First-principles data

| formula | symmetry | system | theory | remark | result | experiment |
|---|---|---|---|---|---|---|
| cubic AgIn | #221 | - | DFT (PBE) | - | density of electronic states g(E) within roughly 0.2 eV on either side of the Fermi level 0.394 states/eV per atom; average band velocity magnitude at E<sub>F</sub> 12.13 10⁵ m/s; C<sub>11</sub> 47.97 GPa; C<sub>12</sub> 55.11 GPa; C<sub>44</sub> 0.62 GPa | - |
| GeSi3O8 | Immm | +3% shear strain between [010] and [001] | HSE06 hybrid DFT | - | calculated electronic band gap 5.45 eV | - |
| cubic Na<sub>4</sub>H<sub>3</sub>F | #221 | - | DFT (PBEsol) | - | calculated min. direct gap 4.574 eV | - |
| trigonal Cd<sub>3</sub>In<sub>2</sub> | #164 | - | r2SCAN meta-GGA | - | calculated electronic band gap 0.00 eV | - |
| WRuO4 | P-421m | - | DFT (PBE) | - | E<sub>f</sub> -1.57 eV atom⁻¹ | - |
| monoclinic Sr<sub>2</sub>CP<sub>2</sub>Cl<sub>2</sub> | #12 | - | DFT (PBE) | - | transverse acoustic velocity v<sub>T</sub> in polycrystalline form 1.782 km/s; elastic Debye temperature θ<sub>D</sub> 197.9 K | - |
| HfTiSe2Te2 | - | sheet, on the lattice of HfZrSe2Te2 | WC | doubtful | density of electronic states g(E) within roughly 0.2 eV on either side of the Fermi level 0.242 states/eV per atom | - |
| cubic ordered BeTe<sub>0.25</sub>Se<sub>1.75</sub> | #216 | - | r2SCAN meta-GGA | - | volume 24.0 Å^3/atom | - |
| orthorhombic TiNbVN<sub>3</sub> | #44 | - | DFT-LDA | - | E<sub>f</sub> -1.67 eV atom⁻¹ | - |
| cubic Pt<sub>7</sub>Cu | #225 | - | PET-OMAD-S (machine-learned potential) | - | volume 14.6 Å^3/atom | volume = 14.77 Å³/atom (diffraction) |
| tetragonal In<sub>4</sub>PAsSb<sub>2</sub> | #82 | - | PET-OMat-S (machine-learned potential) | - | E<sub>f</sub> -0.16 eV atom⁻¹ | - |
| trigonal GaAlBP<sub>3</sub> | #156 | - | DFT (PBE) | - | direction-averaged hole mass m<sub>h</sub> (harmonic mean) 0.335 mₑ | - |
| orthorhombic HfZrSi<sub>2</sub>O<sub>8</sub> | #21 | -1% uniaxial strain along [100] | HSE06@PBE | - | calculated min. direct gap 5.454 eV | - |
| tetragonal Li<sub>2</sub>BiNbO<sub>6</sub> | #83 | - | DFT (PBEsol) | - | mass per unit volume 5.686 g/cm³; average nearest-neighbor distance 2.067 angstrom; unit cell dimension a 5.475 angstrom; lattice parameter c 4.011 angstrom; mean distance between the bismuth site and the 6 closest atoms 2.062 angstrom | - |
| hexagonal GdAl<sub>3</sub>C<sub>3</sub> | #194 | - | PBE+U | - | magnetic moment per atom 1.00 μB/atom | - |
| orthorhombic ordered Si<sub>0.5</sub>Ge<sub>0.5</sub>O<sub>2</sub> | #65 | - | SevenNet-l3i5 (machine-learned potential) | - | volume 8.8 Å^3/atom | - |
| rhombohedral LN | #148 | on the lattice of LiAsO3 | DFT (PBEsol) | doubtful | direction-averaged hole mass m<sub>h</sub> (harmonic mean) 1.817 mₑ | - |
| monoclinic Pd<sub>2</sub>Au<sub>3</sub>Ag<sub>2</sub>Si<sub>3</sub> | #10 | - | DFT (PBEsol) | - | volume 16.4 Å^3/atom | - |
| alpha-quartz silicon dioxide | #154 | - | r2SCAN meta-GGA | - | mass per unit volume 2.630 g/cm³; average nearest-neighbor distance 1.613 angstrom; unit cell dimension a 4.923 angstrom; lattice parameter c 5.421 angstrom; shortest Si nearest-neighbor distance 1.613 angstrom | density = 2.65 g/cm³ (β-quartz (low-temperature form, trigonal), 293 K), a = 4.9, c = 5.397 Å (α-quartz, single crystal) |
| orthorhombic WPdSi | #62 | -1% biaxial strain in the (001) plane | DFT (PBE) | - | density of electronic states g(E) within roughly 0.4 eV on either side of the Fermi level 0.535 states/eV per atom; energy relative to the unstrained structure 2.614 meV per atom; average of the two in-plane principal stresses (tension taken as positive) -2.698 GPa | - |
| orthorhombic In<sub>3</sub>GaSb<sub>3</sub>As | #38 | - | PET-OMAD-S (machine-learned potential) | without LO-TO splitting | highest-frequency Γ mode without LO–TO splitting 198 cm⁻¹ | - |
| alpha-gallium orthophosphate | - | +0.75% biaxial strain in the (0001) plane | SevenNet-0+D3(BJ) (machine-learned potential) | - | energy relative to the unstrained structure 0.311 meV per atom; average of the two in-plane principal stresses (tension taken as positive) 0.503 GPa | - |
| trigonal PdInSn<sub>2</sub> | #164 | -2.4% biaxial strain in the (10-10) plane | DFT (PBEsol) | - | volume 23.1 Å^3/atom | - |
| hexagonal Co<sub>4</sub>AlGe | #187 | - | DFT (PBE) | - | mass per unit volume 7.978 g/cm³; average nearest-neighbor distance 2.367 angstrom; unit cell dimension a 4.038 angstrom; lattice parameter c 4.943 angstrom; mean distance between the aluminum site and the 11 closest atoms 2.520 angstrom | - |